| Compound | Space group | Case | experimental value | Method | Remark | Result |
|---|---|---|---|---|---|---|
| BiSbSe$_{2}$Te | R$\bar{3}$m, #166 | nanosheet, 1L | - | DFT-LDA | doubtful: it includes the strain energy of another functional's geometry | E$_{f}$ -0.16 eV per atom |
| Ti$_{3}$GeO$_{8}$ | Immm, #71 | - | - | DFT (PBE) | - | mean high-frequency relative permittivity 7.047; long-wavelength refractive index n$_{∞}$ averaged over polarisation directions 2.655 |
| ordered Ga$_{0.5}$Al$_{0.5}$N | Cm, #8 | neutral Al antisite on the Ga site (Al$_{Ga}$) (site 1 of 3), 48-atom supercell, referenced to the pure elements | - | DFT-LDA | doubtful: it includes the strain energy of another functional's geometry | formation energy E$_{f}$ -1.81 eV |
| InAl$_{2}$P$_{3}$(11$\bar{2}$0) slab | P3m1, #156 | film 5.9 angstroms in thickness | - | HSE06@PBE | - | calculated lowest direct bandgap 1.332 eV |
| Mo$_{3}$AlC$_{2}$ MAX phase | - | Pb on the Al site (Pb$_{Al}$), 25% Pb doping | - | DFT-LDA | - | density of electronic states g(E) within roughly 0.4 eV on either side of the Fermi level 0.695 states/eV per atom |
| SnSi$_{2}$Ge$_{3}$(100) slab | I$\bar{4}$m2, #119 | 8.1 Å thick hydrogen-passivated film | - | DFT (PBEsol) | - | E$_{surf}$ with the bulk solid and H$_{2}$ molecules as reference states 0.286 J m-2 |
| ordered Mo$_{0.5}$W$_{0.5}$Se$_{3}$ | P4cc, #103 | - | - | PBE+D3(BJ) | doubtful: the gap is so narrow that the bands may be inverted | hole effective mass (harmonic mean over directions) 0.534 m_0 |
| ZnCd$_{2}$Se$_{2}$Te(11$\bar{2}$0) slab | P3m1, #156 | film 6.6 angstroms in thickness | - | HSE06@PBE | - | calculated lowest direct bandgap 2.275 eV |
| ordered InSe$_{0.5}$S$_{0.5}$ | P$\bar{3}$m1, #164 | nanosheet, 1L | - | vdW-DF-cx | doubtful | ionization potential (IP) 6.38 eV |
| gallium oxide | - | (100) surface slab, about 12 Å thick, with indium in place of the outermost gallium | - | DFT (PBEsol) | - | calculated energy gap 2.13 eV |
| lautite (CuAsS) | - | - | a = 11.356, b = 3.754, c = 5.453 Å (diffraction, on the paper's own axes); CuAsS (lautite, Pna21): density 4.9 g/cm³ (measured) | DFT-LDA | - | lattice parameter a 11.17 angstrom; lattice constant b 3.724 angstrom; cell parameter along the c axis 5.310 angstrom; ρ 5.127 g/cm³; average nearest-neighbour interatomic distance 2.245 angstrom; min. internuclear distance 2.232 angstrom |
| In$_{2}$GaAs$_{2}$Sb(100) slab | Imm2, #44 | film 4.3 angstroms in thickness | - | r2SCAN meta-GGA | - | CBM depth below vacuum 3.57 eV |
| gamma-tellurium dioxide | P2$_{1}$2$_{1}$2$_{1}$, #19 | - | TeO2 (P41212): formation enthalpy -77.69 kcal/mol (298 K) | DFT (PBEsol) | doubtful: it includes the strain energy of another functional's geometry | E$_{f}$ -1.09 eV per atom |
| Ba$_{2}$SrCaTi$_{4}$O$_{12}$ | I4/mmm, #139 | - | - | DFT (PBE) | doubtful: it includes the strain energy of another functional's geometry | E$_{f}$ -3.09 eV per atom |
| MgMnRh$_{4}$O$_{8}$ | F$\bar{4}$3m, #216 | - | - | HSEsol | - | largest local magnetic moment (spin contribution) 4.035 Bohr magnetons |
| Ta2AsP | P-6m2 | (11-20) surface, 6.6 Å film | - | DFT (PBEsol) | doubtful | density of electronic states g(E) within roughly 0.2 eV on either side of the Fermi level 0.254 states/eV per atom |